Computed values

According to GFN1-xTB (tight binding), monoclinic Si$_2$GeC (Pm, No. 6) has a volume of 16.6 Å3/atom. Measurements on TiSi2 (Fddd) find a volume of 14.14 Å³/atom (diffraction). At the PBE level, C54 TiSi2 (Fddd) shows a volume of 14.2 Å3/atom.